Computed values

2H-tungsten(IV) sulfide (space group #194), two-dimensional (2D) nanosheet, 1 layer | vdW-DF-cx | ionization potential (IP): 5.8 eV; vs observed: WS2 (R3m): ionisation energy = 5.74 eV (film, 1 layer)
LaGaO3 (lanthanum gallium oxide), (100)-oriented film, about 8 Å thick | SCAN | ionization potential (IP): 6.3 eV
SnBiSbTe4 (space group #160), two-dimensional (2D) nanosheet, 2 layers | hybrid DFT (HSE06) (remark: doubtful) | ionization potential (IP): 5.1 eV
Pb2SnCd2S5 (lead tin cadmium sulfide) (space group #160), (11-20) surface, 6.0 Å film | DFT-PBEsol | ionization potential (IP): 4.7 eV
Cs2PtBr6 (cesium hexabromoplatinate(IV)), (110)-oriented film, about 8 Å thick, with I for the outermost Br | r²SCAN+rVV10 | ionization potential (IP): 5.9 eV
SnC (space group P63mc), (10-10) surface, 6.2 Å film, hydrogen-capped | HSEsol | ionization potential (IP): 5.2 eV
TlGaAlP3 (thallium gallium aluminum phosphide) (space group #44), (010) surface, 4.0 Å film | DFT (LDA) | ionization potential (IP): 5.4 eV
rhombohedral moly disulfide, two-dimensional (2D) nanosheet, 4 layers | DFT (LDA) (remark: doubtful) | ionization potential (IP): 5.3 eV; vs observed: MoS2 (2H monolayer, P63/mmc): ionisation energy = 6.02 eV (monolayer, UPS)
AgCuIn2S4 (silver copper indium sulfide) (space group #82), (100) surface, 14.0 Å film | DFT-PBEsol | ionization potential (IP): 5.1 eV
ordered Sn0.25Ge0.75 (11-20) surface (space group #160), 8.4 Å film, hydrogen-capped | DFT-PBEsol | ionization potential (IP): 4.5 eV
Cu2GaBS4 (100) surface (space group #82), 10.2 Å film | DFT-PBEsol | ionization potential (IP): 5.5 eV
Na4SnS4 (space group P-421c), (001) surface, 3.5 Å film | HSE06@PBE | ionization potential (IP): 6.4 eV